Simulation summary

When unstrained SiO2 (P6222) is measured, the volume is 13.23 Å³/atom (diffraction). silicon(IV) oxide (SiO2) (P6_222) (under biaxial strain of -1% in the (0001) plane) was studied in PBEsol, where its volume equals 13.7 Å³ per atom.